Calculations on PdAu5Ni4 (Cmmm) with HSEsol (remark: doubtful) yield an atomic volume of 14.6 A^3/atom. With PET-MAD-S 1.6 (machine-learned potential), we obtain for tetragonal MoN$_4$Zr$_4$ (I4/m) an atomic volume of 12.8 A^3/atom. Calculations on alpha-PbO2-type magnesium dihydride (-0.8% strain applied along the [010] axis) with r2SCAN+D4 yield an atomic volume of 9.6 A^3/atom. Measurements on unstrained MgH2 (P42/mnm) find a volume of 10.27 Å³/atom (diffraction). Calculations on orthorhombic AgSbTe$_2$ (silver antimony ditelluride) (Amm2) with r²SCAN yield an atomic volume of 27.9 A^3/atom. Experimentally, AgSbTe2 (P4/mmm) has a volume of 27.91 Å³/atom (293 K, diffraction). With PET-MAD-S 1.6 (machine-learned potential), we obtain for tetragonal GeMgNa$_2$S$_4$ (I$\bar{4}$2m) an atomic volume of 20.6 A^3/atom. With PET-OMat-S (machine-learned potential), we obtain for hexagonal Lu$_2$N (P6$_3$mc) an atomic volume of 19.1 A^3/atom. Calculations on Hg3Zn4Te7 (Cm) with Stillinger-Weber (force field) yield an atomic volume of 30.5 A^3/atom. Calculations on tetragonal Sb$_4$Sc$_5$Se (I4/m) with r²SCAN yield an atomic volume of 24.5 A^3/atom. Calculations on trigonal Al$_3$As$_6$Ga$_2$In (P3m1) (-1.6% strain applied along the [11$\bar{2}$0] axis) with r²SCAN yield an atomic volume of 23.5 A^3/atom. Calculations on rhombohedral GaY$_4$Zn$_3$ (R$\bar{3}$m) (at 2 GPa) with r²SCAN yield an atomic volume of 22.0 A^3/atom. With rev-vdW-DF2, we obtain for monoclinic H$_6$NO$_2$P (C2/m) (remark: doubtful) an atomic volume of 8.6 A^3/atom. In the lab, H6NO2P (Cmme) shows a volume of 8.55 Å³/atom (173 K, diffraction). Calculations on U2Rh2Ga (P4/mbm) with LDA (remark: doubtful) yield an atomic volume of 18.3 A^3/atom. Calculations on trigonal CoPd$_2$Si$_4$Ti$_2$ (P$\bar{3}$m1) (+0.8% strain applied along the [11$\bar{2}$0] axis) with r²SCAN yield an atomic volume of 15.4 A^3/atom. Calculations on monoclinic H$_2$SSe$_3$V$_2$ (Pm) with PET-OMAD-S+D3(BJ) (machine-learned potential) yield an atomic volume of 13.1 A^3/atom. Calculations on CsCl-type calcium monoselenide with MS-B86bl yield an atomic volume of 24.9 A^3/atom. Calculations on tetragonal Hf$_3$Y$_4$ (I4/mmm) with r²SCAN yield an atomic volume of 27.8 A^3/atom.